DFT results

Be5GeO4N2 in P-4m2 by r²SCAN => theoretical band-gap energy 5.0 eV
triclinic RbTlSn2Se6 in P1, #1 by HSE => theoretical band-gap energy 1.9 eV
hexagonal Zr3Ta2Ir3 in P63/mcm, #193 by GGA-PBE => theoretical band-gap energy 0.0 eV
orthorhombic MgH(BH4) in I212121, #24 by HSE => theoretical band-gap energy 5.1 eV
trigonal K2PoO3 in P31m, #157 by HSE => theoretical band-gap energy 4.6 eV
Na2Al2O(BO3)2 in P312 by r²SCAN => theoretical band-gap energy 5.0 eV
kesterite-type Cu2ZnGeS4 by HSE => theoretical band-gap energy 1.9 eV; vs experimental value: band gap 2.07 eV (300 K, optical transmission)
cubic CuBe2B in Fm-3m, #225 by r2SCANh => theoretical band-gap energy 0.0 eV